{"formula": "BaSrTi2O6", "sg": "P4mm, no. 99", "xc": "PBE0", "calculated minimum vertical band gap [eV]": 4.559, "experiment": "BaSrTi2O6 (alloy, Pm-3m): smallest direct gap 3.96 eV (film, optical transmittance)"}
{"formula": "Cu3TaAs2I2", "sg": "Imm2, no. 44", "xc": "PET-OMat-S (machine-learned potential)", "ΔHf [eV/atom]": 0.11}
{"formula": "HfTiNbN3", "sg": "I4mm, no. 107", "case": "+1.5% biaxial strain in the (110) plane", "xc": "PET-OMat-S (machine-learned potential)", "strain energy [meV atom⁻¹]": 8.904, "half-trace of the in-plane stress tensor (compression negative) [GPa]": 8.135}
{"formula": "Ga2AlBN4", "sg": "P3m1, no. 156", "case": "at 8 GPa", "xc": "GW (G₀W₀@PBE)", "calculated minimum vertical band gap [eV]": 4.715}